{"formula": "Li4GeCS6", "sg": "Cm", "xc": "GGA-PBE", "mass per unit volume [g/cm3]": 2.069, "avg. NN distance rNN [Å]": 2.097, "a [Å]": 6.551, "b-axis lattice constant [Å]": 11.25, "c [Å]": 6.662, "conventional unit cell angle β [deg]": 94.63}
{"formula": "trigonal CoNi2Si6", "sg": "P-3m1", "case": "(0001) in-plane biaxial strain of -0.5%", "xc": "PET-OMat-S (machine-learned potential)", "energy relative to the unstrained structure [meV atom⁻¹]": 0.458, "average in-plane stress (tensile positive) [GPa]": -1.146}
{"formula": "rhombohedral ScZnInO4", "sg": "R3m", "xc": "GGA-PBEsol", "mass per unit volume [g/cm3]": 5.453, "avg. NN distance rNN [Å]": 2.038, "a [Å]": 3.437, "c [Å]": 25.83, "mean distance between the indium site and the 5 closest atoms [Å]": 2.069}
{"formula": "orthorhombic WMo2Si6", "sg": "C222", "case": "uniaxially strained by -1.6% along [010]", "xc": "PET-OMAD-S+D3(BJ) (machine-learned potential)", "average volume per atom [Å3/atom]": 13}
{"formula": "Ni", "sg": "Fm-3m", "xc": "GGA-PBEsol", "remark": "doubtful", "magnetic moment [Bohr magnetons per atom]": 0.7, "lab value": "saturation moment per atom = 0.616 μB (near 0 K)"}
{"formula": "triclinic InAl2GaN3Sb", "sg": "P1", "xc": "r²SCAN", "E_f [eV per atom]": -0.4}
{"formula": "monoclinic Th2P2SeS", "sg": "P21/m", "xc": "LAK", "mean density of states in a window of roughly ±0.4 eV centred on EF [states/eV per atom]": 0.200}
{"formula": "hexagonal close-packed Mo", "xc": "LDA", "average volume per atom [Å3/atom]": 15, "lab value": "Mo (Im-3m): volume = 15.57 Å³/atom (diffraction)"}
{"formula": "orthorhombic TaSi3CGe3", "sg": "Pmm2", "xc": "GGA-PBEsol", "mean density of states in a window of roughly ±0.2 eV centred on EF [states/eV per atom]": 0.264}
{"formula": "hexagonal MoFeSn", "sg": "P63/mmc", "case": "(0001) in-plane biaxial strain of -1%", "xc": "SCAN", "magnetic moment [Bohr magnetons per atom]": 0.0}
{"formula": "rhombohedral FeSe", "sg": "R-3m", "xc": "GGA-PBEsol", "mass per unit volume [g/cm3]": 7.247, "avg. NN distance rNN [Å]": 2.514, "a [Å]": 3.292, "c [Å]": 9.871, "mean distance between the iron site and the 6 closest atoms [Å]": 2.514, "lab value": "FeSe (P4/nmm): density = 6.7 g/cm³ (300 K)"}
{"formula": "cubic MgMn", "sg": "Pm-3m", "xc": "LAK", "magnetic moment [Bohr magnetons per atom]": 0.0}
{"formula": "InGaTe2", "case": "atomically thin sheet", "xc": "r²SCAN", "remark": "doubtful", "CBM depth below vacuum [eV]": 3.9}
{"formula": "cubic In4PN3", "sg": "P-43m", "xc": "optB86b-vdW", "empirically estimated Vickers hardness [GPa]": 6.064, "longitudinal sound velocity vl (polycrystalline) [km s⁻¹]": 5.068, "polycrystalline shear wave velocity [km s⁻¹]": 2.561, "θD^el [K]": 325.9}
{"formula": "monoclinic NaHSeO4", "sg": "P21/c", "case": "uniaxially strained by +1.2% along [001]", "xc": "r²SCAN", "energy relative to the unstrained structure [meV atom⁻¹]": 0.119, "axial stress under uniaxial loading (tensile positive) [GPa]": 0.420}
{"formula": "anhydrite II (CaSO4)", "case": "(001) in-plane biaxial strain of -0.8%", "xc": "GGA-PBEsol", "CBM effective mass [mₑ]": 0.52}